DFT results

Nb12InAl3 (Pmmm) by DFT (r2SCAN) -> ρ 7.67 g/cm^3, formation energy with respect to competing phases 33 meV/atom, cohesive energy 5.81 eV/atom, density of states at the Fermi energy 1.30 per eV per atom
TlBiO2 (No. 15) by rev-vdW-DF2 -> magnetization M 0.0 μB/atom
chalcopyrite ZnSiP2 (I-42d) by derived from HSE06+D3, and from the study of doping limits (r2SCAN, against HSE06's band edges) -> doping-limit window width 2.03 eV
MgCd3Te4 (Amm2) by hybrid DFT (HSE06) -> computed smallest direct band-gap energy E_g,dir 1.91 eV
KSnSb (No. 186) by evGW0 from r2SCAN -> smallest direct gap from eigenvalue self-consistent GW0 1.03 eV
Mo4N3 (No. 44), helium interstitial by DFT (r2SCAN) -> binding energy (BE) of one additional He atom -4.92 eV, volume occupied by a single inserted He atom 6.1 Å³, change in total magnetic moment of the cell on adding one He atom 0.00 μ_B
double perovskite Ba2YSbO6 by HSE06 with spin-orbit coupling where it matters, at 300 K -> density of states effective mass for electrons m_de with the HSE06 hybrid functional 0.40 mₑ
(11-20) Ca4RuO6 surface (No. 167) by the study of adsorption in HSE06 (starting from r2SCAN's structures) -> hybrid-DFT (HSE06) adsorption energy for *H -0.74 eV, NH3 adsorption energy (HSE06) -0.80 eV, HSE06 adsorption energy difference E_ads(H) − E_ads(NH3) 0.06 eV
CuAl8Si7O28 (No. 1) by DFT (r2SCAN) -> volume 11 Å³ per atom
CuPS (No. 62), neutral vacant copper site, Cu-rich by DFT (r2SCAN) -> ΔE_f 0.6 eV
chalcopyrite ZnSiAs2 (I-42d), (110) surface by the study of adsorption in HSE06+D4 (starting from r2SCAN+rVV10's structures) -> adsorption energy of hydrogen from HSE06 with the D4 dispersion correction -0.07 eV
Mg2Ga2Se5 (No. 164) by DFT (r2SCAN) -> modulus of elasticity in shear 18 GPa, Young's modulus 44 GPa
Al2SeS2 (No. 109) by r2SCAN+rVV10 -> computed energy gap 3.3 eV
Li4CdO3 (No. 166) by hybrid DFT (HSE06) -> computed smallest direct band-gap energy E_g,dir 4.22 eV, computed electronic band gap E_g with SOC included 4.13 eV
Sb4Te3 (No. 166) by r2SCAN+rVV10 -> volume 32 Å³ per atom; vs measured: volume = 31.50 Å³/atom (293 K, diffraction)
Ba4Cu (Cmce) by DFT (r2SCAN) -> computed energy gap 0.0 eV
(0001) InGeTe3 surface (No. 162) by DFT (r2SCAN) -> valence band maximum below the vacuum level 5.5 eV
Ba3Hf2O7 (No. 139) by r2SCAN+rVV10 -> computed energy gap 4.2 eV
(110) CaAl12 surface (No. 139) by DFT (r2SCAN) -> surface energy 0.9 J m-2
MgGeAs2 (I-42d) by HSE06 with spin-orbit coupling where it matters, averaged at 300 K, over all directions -> HSE06 mean hole effective mass m_h* 0.33 mₑ
(100) B20 nickel monosilicide surface (No. 198), slab: large by BEEF-vdW, on RPBE's structures -> adsorption energy ΔE_H calculated with the BEEF-vdW functional -0.06 eV
In32CP31 (No. 215) by r2SCAN+rVV10 -> formation energy per atom -0.3 eV/atom
RbLi2PS4 (No. 121) by r2SCAN+rVV10 -> formation energy per atom -1.1 eV/atom
ScRh7 (No. 225) by DFT (r2SCAN) -> ρ 11.22 g/cm^3, formation energy with respect to competing phases -41 meV/atom, cohesive energy 5.63 eV/atom, density of states at the Fermi energy 0.85 per eV per atom
Ag6In (No. 12) by DFT (r2SCAN) -> magnetization M 0.0 μB/atom
BiInSe3 (No. 160) by r2SCAN+rVV10 -> ρ 6.84 g/cm^3, formation energy with respect to competing phases 4 meV/atom, cohesive energy 3.19 eV/atom
AlGeO3 (No. 162) by hybrid DFT (HSE06) -> computed smallest direct band-gap energy E_g,dir 5.13 eV, computed electronic band gap E_g with SOC included 5.13 eV
cubic perovskite barium metasilicate by hybrid DFT (HSE06) -> computed energy gap 3.3 eV
SnSiO3 (No. 13) by r2SCAN0 -> magnetization M 0.0 μB/atom
Bi3VO7 (P-1) by DFT (r2SCAN) -> modulus of elasticity in shear 27 GPa, Young's modulus 64 GPa
Ba2MnZn2As2O2 (I4/mmm), (105) surface by DFT (r2SCAN) (remark: on (105), with the saddle 0.42 eV below the gas) -> ΔE‡_diss from NH3(g) (r²SCAN) 0.00 eV
BaFe31 (No. 225) by DFT (r2SCAN) -> magnetization M 2.6 μB/atom